DFT results

DFT-r2SCAN gives A15 V3Si (Pm-3n) a volume of 13 A^3/atom. When it is measured, the volume is 13.30 Å³/atom (diffraction).
DFT-r2SCAN gives TlAgSnFCl₅ (No. 44) a volume of 28 A^3/atom.
DFT-HSE06 gives Gd2S3-type yttrium oxide (No. 62) a volume of 13 A^3/atom. As measured, Y2O3 (Ia-3) has a volume of 14.81 Å³/atom (diffraction).
DFT-r2SCAN gives V₂PtSi₂ (No. 127) a volume of 13 A^3/atom.
DFT-PBEsol gives Ca₃Cu₇MgZn (No. 160) a volume of 16 A^3/atom.
DFT-HSE06 predicts that Ta2IrNi8 (C2/m) has a volume of 12 A^3/atom.
rVV10 predicts that tellurium (Te) (No. 5) has a volume of 36 A^3/atom. Experimentally, Te (P3121) has a volume of 33.94 Å³/atom (diffraction).
LDA+U predicts that U₂SO₃Cl₄ (No. 160) has a volume of 21 A^3/atom.
DFT-PBEsol gives CoPdAu₂Sn₄ (No. 12) a volume of 20 A^3/atom.
SevenNet-l3i5 (machine-learned potential) predicts that La₃ScO₆ (No. 148) has a volume of 17 A^3/atom.
HISS gives Hf₆PdSb (No. 200) a volume of 21 A^3/atom.
DFT-HSE06 predicts that Rb₂CuTaSe₄ (No. 70) has a volume of 32 A^3/atom. Measurements on it find a volume of 31.01 Å³/atom (diffraction).